According to GGA-PBEsol, MgZnO2 (space group R3m) (-1.5% biaxial strain in the (0001) plane) has a volume of 11.6 Å³ per atom.
At the MS-B86bl level, platinum(IV) sulfide (PtS2) (space group No. 227) shows a volume of 21.2 Å³ per atom. In experiments on PtS2 (P-3m1), the volume is 18.26 Å³/atom (diffraction).
At the HSE level, Cu2InGaSe2Te2 (space group C2) (+1.5% biaxial strain in the (001) plane) shows a volume of 26.8 Å³ per atom.
According to PET-OMat-S (machine-learned potential), CsRbLi4BiSb (space group No. 25) (under 2 GPa pressure) has a volume of 28.8 Å³ per atom.
According to r²SCAN, TiNiGe (space group No. 62) ((001) in-plane biaxial strain of -1.5%) has a volume of 13.5 Å³ per atom.
At the r²SCAN level, manganese tantalate (MnTa2O6) (space group No. 12) shows a volume of 12.7 Å³ per atom. Experiment gives MnTa2O6 (Pbcn) a volume of 11.71 Å³/atom (diffraction).
At the OFR2 level, Zr2PdAu3 (space group No. 99) shows a volume of 18.0 Å³ per atom.
According to r²SCAN, Ga3BP4 (space group No. 8) has a volume of 17.9 Å³ per atom.
According to r²SCAN, KHClI (space group Pm) has a volume of 37.1 Å³ per atom.
According to SCAN+rVV10, Zr2RuIn (space group No. 123) has a volume of 19.6 Å³ per atom.
According to r²SCAN, In4P3Sb (space group No. 38) ((100) in-plane biaxial strain of -0.75%) has a volume of 27.7 Å³ per atom.
According to PET-MAD-S 1.6 (machine-learned potential), Cd2Mg3S2Te3 (space group R3m) (-1% biaxial strain in the (0001) plane) has a volume of 29.5 Å³ per atom.
According to PET-MAD-S 1.6 (machine-learned potential), Ca6Mg3CdAl2 (space group I4mm) has a volume of 28.8 Å³ per atom.
At the GGA-PBEsol level, In3AlBi4 (space group No. 160) shows a volume of 36.4 Å³ per atom.
At the r2SCAN+SOC level, ScNbS4 (space group No. 13) shows a volume of 20.4 Å³ per atom.
At the HISS+SOC level, Nb2Pt (space group No. 140) ((001) in-plane biaxial strain of +1.6%) shows a volume of 17.8 Å³ per atom.
According to HSE, LiCu2VSe4 (space group No. 111) has a volume of 24.7 Å³ per atom.
According to r2SCAN+rVV10, TiNi2Si2 (space group No. 139) has a volume of 12.6 Å³ per atom.
According to PET-MAD-S 1.6 (machine-learned potential), CdP4 (space group P21/c) has a volume of 20.7 Å³ per atom. When it is measured, the volume is 20.67 Å³/atom (diffraction).
According to r2SCAN+rVV10, GeZr2S3Se3 (space group No. 156) ((10-10) in-plane biaxial strain of +0.75%) has a volume of 23.4 Å³ per atom.
At the r²SCAN level, Pd10CoNi (space group No. 139) shows a volume of 14.4 Å³ per atom.
At the SG4 level, K2FBr (space group No. 166) shows a volume of 26.7 Å³ per atom.
At the vdW-DF3-opt1 level, rock salt scandium phosphide (space group No. 225) shows a volume of 18.2 Å³ per atom. Experimentally, it has a volume of 18.74 Å³/atom (diffraction).
According to AM05, Ti2TaSi2 (space group No. 127) has a volume of 15.0 Å³ per atom.